First-principles data

* tetragonal YC$_2$, +2% uniaxial strain along [110]: HSE06 hybrid DFT density of states within about 0.2 eV of the Fermi level 0.219 states/eV per atom, mean Fermi velocity 10.49 10⁵ m/s, energy relative to the unstrained cell 3.453 meV/atom, uniaxial stress, positive in tension 3.830 GPa
* rhombohedral MnB$_2$GeO$_6$ (space group #148), spins alternating (10-10) planes: r2SCAN meta-GGA density 4.444 g/cm³, mean distance to the nearest neighbour 1.511 Å
* tetragonal Rh$_3$NiAl$_4$ (space group #123): r2SCAN meta-GGA bulk modulus 204 GPa
* monoclinic RbCaVI$_2$Cl$_4$ (space group #5), no spin: r2SCAN meta-GGA (remark: doubtful: it includes the strain energy of another functional's geometry) energy relative to the ferromagnetic start 1644 meV per V atom
* monoclinic VCrCl$_4$I$_2$ (space group #12): rVV10 (remark: not the ground state) net moment 0.6 μB/atom
* orthorhombic SnO (space group #31), +4.5% shear strain between [100] and [001]: HSE06+D3(BJ) calculated smallest direct gap 2.760 eV; vs measured: unstrained SnO (P4/nmm): smallest direct gap 2.27 eV
* tetragonal CO$_2$ (space group #136), at 4 GPa: MVS onset of strong absorption (10 per μm) 8.897 eV, reflectance at 589 nm 5.071 %, refractive index at 589 nm 1.581, extinction coefficient at 589 nm 0.000, refractive index at 193 nm 1.772, extinction coefficient at 193 nm 0.000; vs measured: CO2 (solid, Pa-3) at ambient pressure: refractive index 1.41 (at 589 nm)
* orthorhombic As$_2$S$_3$ (space group #62): r2SCAN+D3(BJ) density 3.754 g/cm³, mean distance to the nearest neighbour 2.279 Å, lattice constant a 11.17 Å, lattice constant b 3.533 Å, lattice constant c 11.03 Å, mean distance from the S site to its first shell of neighbours 2.376 Å; vs measured: As2S3 (orpiment, P21/c): density 3.49 g/cm³ (from X-ray cell)
* tetragonal Al$_2$Co$_5$Ni (space group #139): DFT-LDA net moment 0.7 μB/atom
* MgScAlHfO6 (space group R3): MACE-MPA-0 (machine-learned potential) elastic constant C44 78.92 GPa, Poisson's ratio (Hill average) 0.281, longitudinal speed of sound in a polycrystal 7.095 km/s, transverse speed of sound in a polycrystal 3.917 km/s, elastic Debye temperature 583.8 K
* FePd (space group R-3m): MACE-MPA-0 (machine-learned potential) elastic Debye temperature 357.7 K
* cubic LiVRuSi (space group #216): PET-OMat-S (machine-learned potential) longitudinal speed of sound in a polycrystal 6.830 km/s, transverse speed of sound in a polycrystal 3.798 km/s, elastic Debye temperature 542.2 K
* tetragonal ZrSnS$_4$ (space group #115), -2% uniaxial strain along [001]: r2SCAN meta-GGA energy relative to the unstrained cell 1.549 meV/atom, uniaxial stress, positive in tension -1.002 GPa
* tetragonal NdSb$_2$O$_4$Cl (space group #123): MACE-MPA-0 (machine-learned potential) bulk modulus 77 GPa
* orthorhombic MgCuSn$_2$ (space group #63): DFT (PBEsol) energy of formation -0.1 eV/atom
* monoclinic GeTeS$_4$ (space group #10): rev-vdW-DF2 bulk modulus 33 GPa
* monoclinic C$_3$HClO$_3$ (space group #14): rVV10 shear modulus (Hill average) 4.69 GPa, Young's modulus (Hill average) 12.35 GPa, Poisson's ratio (Hill average) 0.318
* orthorhombic Mg$_2$Zn$_5$O$_7$ (space group #44), Imm2 order with 48% unlike pairs: SOGGA (remark: doubtful: it includes the strain energy of another functional's geometry) energy relative to the Imm2 order with 29% unlike pairs -3.684 meV/atom
* orthorhombic Sn$_2$STe (space group #38): r2SCAN+rVV10 calculated band gap 0.2 eV
* CrPt5P (space group P4/mmm), spins parallel: DFT (PBEsol) density of states within about 0.4 eV of the Fermi level 0.743 states/eV per atom, spin polarisation near the Fermi level 70.81 %, largest spin moment on one atom 2.963 μB
* FePd2Se2 (space group Ibam), -1.6% uniaxial strain along [010]: PBEsol+DMFT largest lasting moment of a d shell in the paramagnet 0.569 μB, largest instantaneous moment of a d shell 1.876 μB, mass enhancement of the quasiparticles 1.608
* CrB-type YGe (space group Cmcm): optB88-vdW density of states within about 0.2 eV of the Fermi level 0.533 states/eV per atom, mean Fermi velocity 4.525 10⁵ m/s
* tetragonal Co$_4$Fe$_3$Ni (space group #115), at 6 GPa: DFT-LDA (remark: doubtful) volume 10 Å³/atom
* trigonal Mo$_2$Re$_2$S$_5$Te$_3$ (space group #156): DFT-LDA density of states within about 0.4 eV of the Fermi level 0.451 states/eV per atom
* GdO2 (space group C2/m): DFT (PBEsol) net moment 2.3 μB/atom
* hexagonal LaLuNi$_4$Ga$_2$ (space group #187): PET-OMat-S (machine-learned potential) energy of formation -0.5 eV/atom
* C6H10O6 (space group C2): HSE06+D3 volume 9 Å³/atom; vs measured: volume 9.23 Å³/atom (296 K, diffraction)
* tetragonal VNi$_6$Si (space group #123): r2SCAN meta-GGA lattice constant a 3.501 Å, lattice constant c 6.957 Å, density 8.400 g/cm³, mean distance to the nearest neighbour 2.464 Å, shortest distance from Si to its first shell of neighbours 2.461 Å, longest distance from Si to its first shell of neighbours 2.475 Å
* MoIrSi (space group P-62m): r2SCAN meta-GGA density 12.31 g/cm³, mean distance to the nearest neighbour 2.421 Å, lattice constant a 6.197 Å, lattice constant c 3.846 Å, mean distance from the Mo site to its 15 nearest neighbours 2.910 Å
* Ag2HgSiSe4 (space group Pmn21): r2SCAN meta-GGA onset of strong absorption (10 per μm) 2.045 eV, reflectance at 589 nm 29.18 %, refractive index at 589 nm 3.252, extinction coefficient at 589 nm 0.536, refractive index at 193 nm 2.054, extinction coefficient at 193 nm 1.623
* orthorhombic WMn$_2$AlB$_4$ (space group #47): BEEF-vdW volume 9 Å³/atom
* triclinic Hg$_2$GeSiAs$_4$ (space group #1): PBEsol+D3 density of states within about 0.4 eV of the Fermi level 0.235 states/eV per atom